Simulation summary

[PET-OMat-S+D3(BJ) (machine-learned potential)] MgCd2Se3 [P6_3mc, hexagonal]: energy of formation = -0.77 eV/atom
[r²SCAN+rVV10] TiSi [Cmmm, orthorhombic]: energy of formation = -0.56 eV/atom; vs measured: TiSi (Pnma): formation enthalpy = -0.85 eV/atom (298 K)
[r²SCAN+rVV10] SnBiSbTe4 [R3m], sheet, 1 layer: energy of formation = -0.18 eV/atom
[PBE] LaYTa2O8 [C2, monoclinic]: energy of formation = -3.31 eV/atom
[WC] LaY2AlO6 [R3, rhombohedral] (remark: doubtful: it includes the strain energy of another functional's geometry): energy of formation = -3.31 eV/atom
[PBE] Au3Ag2 [Immm, orthorhombic] (remark: doubtful: it includes the strain energy of another functional's geometry): energy of formation = 0.00 eV/atom
[PET-OMat-S (machine-learned potential)] TiW [Cmmm, orthorhombic]: energy of formation = -0.01 eV/atom
[LDA] Al3In3Ga2N8 [Cm, monoclinic] (remark: doubtful: it includes the strain energy of another functional's geometry): energy of formation = -1.00 eV/atom
[PBEsol] Al2InB3SbAs5 [Cm, monoclinic]: energy of formation = 0.11 eV/atom
[PET-OMat-S (machine-learned potential)] NbW2ZrSi4 [Pm, monoclinic]: energy of formation = -0.35 eV/atom
[PET-OMat-S (machine-learned potential)] Ca3Au [Pnma, orthorhombic]: energy of formation = -0.49 eV/atom
[MACE-MPA-0 (machine-learned potential)] TaMoS4 [Cm, monoclinic], sheet, 1-layer (remark: doubtful: it includes the strain energy of another functional's geometry): energy of formation = -0.95 eV/atom
[PW91] In2GaAlO6 [R3] (remark: doubtful: it includes the strain energy of another functional's geometry): energy of formation = -1.97 eV/atom
[PBEsol+D3(BJ)] Sb2S3 [R-3m, rhombohedral] (remark: doubtful: it includes the strain energy of another functional's geometry): energy of formation = -0.37 eV/atom; vs measured: Sb2S3 (Pnma): formation enthalpy = -129.7 kJ/mol (powder, 298 K, direct synthesis calorimetry)
[PBE] In2Ga3P5 [Cm, monoclinic]: energy of formation = -0.34 eV/atom
[PET-OMAD-S (machine-learned potential)] Mg2Be4P3N [Cm, monoclinic]: energy of formation = -0.51 eV/atom
[PET-OMAD-S (machine-learned potential)] Tl2AlInSe4 [I-42m, tetragonal]: energy of formation = -0.60 eV/atom
[r²SCAN] ZnGe2O5 [Cmcm, orthorhombic]: energy of formation = -1.68 eV/atom
[PBEsol] Hf3CN2 [Immm, orthorhombic]: energy of formation = -1.64 eV/atom
[PBE] orthorhombic tridymite (SiO2) [C2221]: energy of formation = -2.80 eV/atom; vs measured: SiO2 (phase not stated): formation enthalpy = -911 kJ/mol, or -3.15 eV/atom
[PBEsol] Si6SnGe5 [P31m, trigonal]: energy of formation = 0.06 eV/atom
[PBE] pyrochlore Y2Hf2O7: energy of formation = -3.59 eV/atom
[PBEsol] AuCoNi2Sn4 [P2/m]: energy of formation = -0.24 eV/atom
[PBEsol] B4 MgO: energy of formation = -2.67 eV/atom; vs measured: MgO (periclase): formation enthalpy = -143.81 kcal/mol (single crystal, 298.15 K, macrocrystal)